DFT results

V2Cu3 (I4/mmm) by PBEsol+SOC -> D(E) averaged from about 0.2 eV below to about 0.2 eV above E_F 1.002 states/eV per atom
ordered AlAs0.5Sb0.5 (P4/nmm) by rMS-RPBEl (remark: doubtful) -> D(E) averaged from about 0.2 eV below to about 0.2 eV above E_F 0.363 states/eV per atom
L12 TiNi3 (Pm-3m) by HSE06 (remark: doubtful: the average over energy may be far from the value at the Fermi level itself, and can even change the other way) -> D(E) averaged from about 0.2 eV below to about 0.2 eV above E_F 0.207 states/eV per atom, ⟨v_F⟩ 3.573 10⁵ m/s
SrAu2Sn (R-3m) by HSE06 -> D(E) averaged from about 0.2 eV below to about 0.2 eV above E_F 0.265 states/eV per atom, ⟨v_F⟩ 10.88 10⁵ m/s
In3AlBi4 (R3m) by optB88-vdW -> D(E) averaged from about 0.2 eV below to about 0.2 eV above E_F 0.095 states/eV per atom
ZrTi2S3Se3 (P3m1) by LDA -> D(E) averaged from about 0.2 eV below to about 0.2 eV above E_F 0.210 states/eV per atom
tetragonal YC2 (I4/mmm) by PBEsol -> D(E) averaged from about 0.2 eV below to about 0.2 eV above E_F 0.254 states/eV per atom, ⟨v_F⟩ 9.487 10⁵ m/s
CaCuO2 (P4/mmm), -1.6% biaxial strain in the (110) plane by MS-PBEl -> D(E) averaged from about 0.2 eV below to about 0.2 eV above E_F 0.172 states/eV per atom, ⟨v_F⟩ 6.890 10⁵ m/s, strain energy 5.867 meV/atom, avg. in-plane stress (+ = tension) -4.573 GPa
RhPt5 (C2/m), +3.6% uniaxial strain along [100] by optB88-vdW -> D(E) averaged from about 0.2 eV below to about 0.2 eV above E_F 1.983 states/eV per atom, strain energy 10.30 meV/atom, uniaxial tensile stress (negative in compression) 5.679 GPa
W2MoB2 (P4/mbm) by LDA -> D(E) averaged from about 0.2 eV below to about 0.2 eV above E_F 0.429 states/eV per atom
Ga5N2PAs2 (R3m) by r2SCAN -> D(E) averaged from about 0.2 eV below to about 0.2 eV above E_F 0.055 states/eV per atom
TiWN (Imma) by HSE06 -> D(E) averaged from about 0.2 eV below to about 0.2 eV above E_F 0.370 states/eV per atom
Ti3WRu4 (Pmmm) by r2SCAN -> D(E) averaged from about 0.2 eV below to about 0.2 eV above E_F 0.798 states/eV per atom
ReMoB2 (Amm2), on the lattice of ReCrB2 by SOGGA11 -> D(E) averaged from about 0.2 eV below to about 0.2 eV above E_F 0.426 states/eV per atom, ⟨v_F⟩ 6.389 10⁵ m/s
RaCd2Sb2 (P-3m1) by PBEsol -> D(E) averaged from about 0.2 eV below to about 0.2 eV above E_F 0.046 states/eV per atom
MoPt2-type VPt2 (Immm) by optB86b-vdW -> D(E) averaged from about 0.2 eV below to about 0.2 eV above E_F 0.702 states/eV per atom, ⟨v_F⟩ 4.559 10⁵ m/s
L11 PtPd (R-3m) by HSE06 -> D(E) averaged from about 0.2 eV below to about 0.2 eV above E_F 1.044 states/eV per atom, ⟨v_F⟩ 5.613 10⁵ m/s
Nb4B2SnP (P-6m2) by PBEsol -> D(E) averaged from about 0.2 eV below to about 0.2 eV above E_F 0.385 states/eV per atom, modulus of rigidity (Hill average) 113.1 GPa, Young's modulus (Voigt–Reuss–Hill average) 282.6 GPa, elastic stiffness coefficient c11 301.8 GPa, elastic stiffness coefficient c12 109.7 GPa, elastic stiffness coefficient c13 138.2 GPa
FeZn2Cu (P4/mmm) by r2SCAN+rVV10 -> D(E) averaged from about 0.2 eV below to about 0.2 eV above E_F 0.405 states/eV per atom, ⟨v_F⟩ 6.102 10⁵ m/s, DOS spin polarization near E_F -30.77 %, largest single-site spin moment (m_max) 2.832 μ_B
Mn3ZnC (Pm-3m), +1.2% biaxial strain in the (110) plane by MS-B86bl -> D(E) averaged from about 0.2 eV below to about 0.2 eV above E_F 0.433 states/eV per atom, DOS spin polarization near E_F -12.20 %, largest single-site spin moment (m_max) 3.313 μ_B, strain energy 2.225 meV/atom, avg. in-plane stress (+ = tension) 2.825 GPa; vs experiment: unstrained Mn3ZnC (Pm-3m): ordered moment = 1.3 μB (powder, for Mn, 295 K, neutron diffraction)
LuHfZr2 (Cmmm) by HSE06 -> D(E) averaged from about 0.2 eV below to about 0.2 eV above E_F 1.123 states/eV per atom, ⟨v_F⟩ 4.060 10⁵ m/s
Pt3TeSSe4 (P3m1), +2% biaxial strain in the (0001) plane, other dimensions held by r2SCAN+rVV10 -> D(E) averaged from about 0.2 eV below to about 0.2 eV above E_F 0.237 states/eV per atom
C54 TiGe2 (Fddd), +1% biaxial strain in the (001) plane by MS-PBEl -> D(E) averaged from about 0.2 eV below to about 0.2 eV above E_F 0.350 states/eV per atom, strain energy 2.346 meV/atom, avg. in-plane stress (+ = tension) 2.575 GPa
Ta2NbAsP2 (Amm2), -3% uniaxial strain along [001] by TM -> D(E) averaged from about 0.2 eV below to about 0.2 eV above E_F 0.136 states/eV per atom, strain energy 10.21 meV/atom, uniaxial tensile stress (negative in compression) -6.676 GPa
SnWMoSe6 (Cm), on the lattice of SnWMoS6 by r2SCAN -> D(E) averaged from about 0.2 eV below to about 0.2 eV above E_F 0.201 states/eV per atom
TiMoSiGe (Pmm2) by r2SCAN -> D(E) averaged from about 0.2 eV below to about 0.2 eV above E_F 0.486 states/eV per atom
alpha-Ta, +6.75% shear strain between [110] and [001] by LDA -> D(E) averaged from about 0.2 eV below to about 0.2 eV above E_F 1.363 states/eV per atom, ⟨v_F⟩ 5.986 10⁵ m/s, Drude ħω_p (rms average over x, y and z) 9.417 eV, direction-averaged resistivity scaling figure of merit (ρ_0λ) 3.913 10⁻¹⁶ Ω m², strain energy 18.25 meV/atom, τ 4.412 GPa; vs experiment: unstrained Ta (Im-3m): plasma energy = 7.2 eV (295 K, Drude fit)
ZrAl3-type Pd3In (I4/mmm), +2% uniaxial strain along [001] by MGGAC -> D(E) averaged from about 0.2 eV below to about 0.2 eV above E_F 0.298 states/eV per atom
In2Se (R-3m) by SOGGA -> D(E) averaged from about 0.2 eV below to about 0.2 eV above E_F 0.351 states/eV per atom
CaAu2Si2 (I4/mmm) by HISS -> D(E) averaged from about 0.2 eV below to about 0.2 eV above E_F 0.232 states/eV per atom
WC (Cmcm) by LDA -> D(E) averaged from about 0.2 eV below to about 0.2 eV above E_F 0.417 states/eV per atom, ⟨v_F⟩ 7.176 10⁵ m/s
In3AuSb4 (I-42m) by PBEsol+D3(BJ) -> D(E) averaged from about 0.2 eV below to about 0.2 eV above E_F 0.514 states/eV per atom